Computed values

In the lab, MoTe2 (1T' (monoclinic), P21/m) shows a work function of 4.5 eV (film, UPS). At the rev-vdW-DF2 level, a two-dimensional crystal of monoclinic molybdenum ditelluride (1 layer) shows a work function of 4.48 eV.

When TaN (phase not stated) is measured, the work function is 4.3 eV (film, approximate, gate metal). According to GGA-PBEsol, the ε-tantalum nitride (10-10) surface in P-62m, No. 189 (7.5 Å film) has a work function of 4.40 eV.

According to PBE+D3(BJ), a sheet of PdTaNbSe6 in Cm (2 layers) has a work function of 5.15 eV.

In experiments on ZrC (Fm-3m), the work function is 3.8 eV. According to WC, the B1 zirconium carbide (001) surface (14.1 Å film) has a work function of 4.07 eV.

At the GGA-PBEsol level, the (001) surface of MoAlB MAB phase in Cmcm (9.3 Å film) shows a work function of 4.41 eV.

According to revPBE, the (001) surface of InBi in P4/nmm (4.9 Å film) has a work function of 4.37 eV.

At the LDA level, the TiMoFe2 (110) surface in P4/mmm, No. 123 (4.2 Å film) (remark: doubtful) shows a work function of 4.27 eV.

According to rev-vdW-DF2, the (10-10) surface of ScAgGe in P-62m (3.9 Å film) has a work function of 4.23 eV.

At the GGA-PBEsol level, the (100) surface of PdNiSi2 in Pmn21 (8.5 Å film) shows a work function of 4.77 eV.

At the GGA-PBEsol level, the (110) surface of Ru2Pt in C2/m (10.4 Å film) shows a work function of 4.72 eV.

At the GGA-PBE level, the NiAl2 (001) surface in Immm, No. 71 (4.0 Å film) shows a work function of 4.15 eV.

At the rev-vdW-DF2 level, a two-dimensional crystal of Mn2P2As3Cl3 in P31m, No. 157 (2 layers) (remark: doubtful) shows a work function of 5.98 eV.